Formula & Symmetry & System & measured & Method & Cell volume per atom [A^3/atom] \\
\hline
Mn2AsP & P21/c, no. 14 & 2/2 SL & - & PET-OMat-S (machine-learned potential) & 13.1 \\
Fe2CoNiB4 & Pm, no. 6 & 1/1 SL & - & GGA-PBE & 7.9 \\
VCr & P4/mmm, no. 123 & 3/3 SL & - & GGA-PBEsol & 11.9 \\
γ-titanium monoaluminide & - & 1/1 SL & - & PET-OMAD-S (machine-learned potential) & 15.8 \\
WMoSe2S2 & P3m1 & - & - & rev-vdW-DF2 & 19.1 \\
HfGeO4 & Cmmm & - & HfGeO4 (I41/a): volume 10.34 Å³/atom (diffraction) & SevenNet-l3i5 (machine-learned potential) & 11.2 \\
NaLiZn3Te4 & F-43m, no. 216 & 2/2 SL & - & PET-OMAD-S (machine-learned potential) & 27.7 \\
Al2VSbO8 & P3m1, no. 156 & 2/2 SL & - & PET-OMat-S (machine-learned potential) & 22.9 \\